{"formula": "AlB₄P₃As₂", "sg": "R3m", "case": "at 3 gigapascals", "xc": "DFT (PBEsol)", "mean atomic volume [Å³/atom]": 14}
{"formula": "Cd₂La₃", "sg": "I4/mmm", "xc": "r2SCAN meta-GGA", "mean atomic volume [Å³/atom]": 32}
{"formula": "Bi₃LuO₄Br₄", "sg": "I4mm", "xc": "DFT (PBEsol)", "remark": "doubtful: it includes the strain energy of another functional's geometry", "ΔE_mix vs. P4/nmm LuOBr and P4/nmm BiOBr [meV atom⁻¹]": 21.60}
{"formula": "ordered CaSe₀.₂₅Te₀.₇₅", "sg": "Cmmm", "case": "+3% axial strain in the [010] direction", "xc": "HSE06 hybrid DFT", "theoretical direct band gap [eV]": 2.399}
{"formula": "NiAs-type CrS", "sg": "P63/mmc", "case": "on the lattice of NbS", "xc": "DFT (PBEsol)", "remark": "without LO-TO splitting", "highest Γ-point phonon frequency [1/cm]": 251}
{"formula": "BiMgO₃", "sg": "R3̄", "xc": "BEEF-vdW", "remark": "without LO-TO splitting", "highest Γ-point phonon frequency [1/cm]": 521}
{"formula": "LiNbO3-type MgTiO3", "sg": "R3c", "xc": "DFT (PBEsol)", "CBM effective mass [mₑ]": 1.82}
{"formula": "In2Ga2Al2Sb5As", "sg": "P1", "xc": "MACE-MPA-0 (machine-learned potential)", "incompressibility [GPa]": 47}
{"formula": "Ti₃W₂Ta₄", "sg": "P3̄m1", "case": "same cell size and shape as Ta₄W₂Mo₃", "xc": "rev-vdW-DF2", "theoretical band gap [eV]": 0.0}
{"formula": "ordered CdS₀.₂Se₀.₄Te₀.₄", "sg": "R3m", "xc": "DFT (PBEsol)", "density of states within about 0.2 eV of the Fermi energy [states/eV per atom]": 0.219, "VRH shear modulus G [GPa]": 26.10, "Young's modulus E in the Hill approximation [GPa]": 69.20, "Poisson's ratio from the Hill-averaged bulk and shear moduli": 0.326, "longitudinal wave velocity of the polycrystalline aggregate [km/s]": 3.770, "vt (polycrystal) [km/s]": 1.917}
{"formula": "ordered CdS₀.₇₅Te₀.₂₅", "sg": "Cm", "case": "-1% axial strain in the [100] direction", "xc": "PET-OMAD-S (machine-learned potential)", "lowest Γ-point phonon frequency excluding acoustic modes (imaginary reported as negative) [1/cm]": 25.41}
{"formula": "InAu2ZnAl", "sg": "P3m1", "xc": "DFT-LDA", "formation energy per atom [eV per atom]": -0.2}
{"formula": "Ga3AlAs2Sb2", "sg": "Pmm2", "case": "+1.6% biaxial strain in the (100) plane, other dimensions held", "xc": "HSE06 hybrid DFT", "theoretical band gap [eV]": 0.6}
{"formula": "HfO2", "sg": "Pmn21", "xc": "r2SCAN meta-GGA", "formation energy per atom [eV per atom]": -3.8, "expt.": "HfO2 (phase not stated): formation enthalpy = -1118 kJ/mol (298 K)"}
{"formula": "Ba2LaNbO6", "sg": "C2/m", "case": "-1% uniaxial strain along [010]", "xc": "PET-MAD-S 1.6+D3(BJ) (machine-learned potential)", "energy relative to the unstrained structure [meV atom⁻¹]": 0.718, "stress along the uniaxial loading direction (positive for tension) [GPa]": -1.429}
{"formula": "1T-titanium disulphide", "sg": "P3̄m1", "xc": "HSE06+D3(BJ)", "mean atomic volume [Å³/atom]": 18, "expt.": "volume = 18.96 Å³/atom (diffraction)"}
{"formula": "Ga₄CuNi₂", "sg": "I4/mmm", "xc": "SevenNet-l3i5 (machine-learned potential)", "incompressibility [GPa]": 118}
{"formula": "ordered AgGaSe₀.₅S₀.₅Te", "sg": "P1", "xc": "HSE06 hybrid DFT", "lowest Γ-point phonon frequency excluding acoustic modes (imaginary reported as negative) [1/cm]": 32.60}
{"formula": "Zr2Si3C4Ge", "sg": "I-4m2", "xc": "DFT (PBEsol)", "formation energy per atom [eV per atom]": 0.1}
{"formula": "Ni2Cu3", "sg": "P-3m1", "xc": "DFT (PBEsol)", "mean atomic volume [Å³/atom]": 12}
{"formula": "SnW₂S₃Se₃", "sg": "Cm", "xc": "HSE06+D3(BJ)", "remark": "doubtful: it includes the strain energy of another functional's geometry", "formation energy per atom [eV per atom]": -0.5}
{"formula": "Ba₂SbCl", "sg": "R3̄m", "xc": "DFT (PBEsol)", "remark": "without LO-TO splitting", "highest Γ-point phonon frequency [1/cm]": 122}
{"formula": "PbSn4S5", "sg": "R-3m", "xc": "LAK", "remark": "doubtful: it includes the strain energy of another functional's geometry", "formation energy per atom [eV per atom]": -0.4}
{"formula": "CoTi₂", "sg": "I4/mmm", "case": "at 8 gigapascals", "xc": "DFT (PBEsol)", "remark": "without LO-TO splitting", "highest Γ-point phonon frequency [1/cm]": 352}
{"formula": "AgLi₄Cl₅", "sg": "R3m", "case": "-1% axial strain in the [11̄00] direction", "xc": "DFT (PBEsol)", "lowest Γ-point phonon frequency excluding acoustic modes (imaginary reported as negative) [1/cm]": 20.58, "one-third of the trace of the high-frequency dielectric tensor": 2.811, "mean long-wavelength refractive index": 1.677}
{"formula": "Mo₂HfN", "sg": "Cmmm", "case": "same cell size and shape as HfTi₂N", "xc": "r2SCAN-L", "density of states within about 0.2 eV of the Fermi energy [states/eV per atom]": 0.806, "average Fermi velocity [10⁵ m/s]": 3.222}
{"formula": "Na2CaHfTe4", "sg": "P2/m", "case": "-2.4% biaxial strain in the (001) plane", "xc": "DFT (PBEsol)", "remark": "without LO-TO splitting", "highest Γ-point phonon frequency [1/cm]": 219}
{"formula": "InZnPS", "sg": "R3m", "case": "same cell size and shape as ZnGaPS", "xc": "DFT (PBEsol)", "remark": "without LO-TO splitting", "highest Γ-point phonon frequency [1/cm]": 404}
{"formula": "Ag2ZnSnTe4", "sg": "I-4", "xc": "DFT (PBEsol)", "incompressibility [GPa]": 47}
{"formula": "ordered Al₁.₅In₀.₅S₃", "sg": "R3", "case": "same cell size and shape as Sc₃InS₆", "xc": "DFT (PBEsol)", "remark": "doubtful", "low-frequency dielectric constant": 28}
{"formula": "YScSi", "sg": "I4/mmm", "xc": "r2SCAN meta-GGA", "incompressibility [GPa]": 79}
{"formula": "V₂TiC₂", "sg": "Immm", "xc": "HSE06 hybrid DFT", "theoretical band gap [eV]": 0.0}